Computed values

We ran r²SCAN on CaAg2S2 [P-3m1, trigonal] and found that its volume is 20.7 Å³/atom.
When YAuPb [F-43m, cubic] is calculated with GGA-PBE, the volume is 26.8 Å³/atom. In the lab, YAuPb (F-43m) shows a volume of 25.39 Å³/atom (diffraction).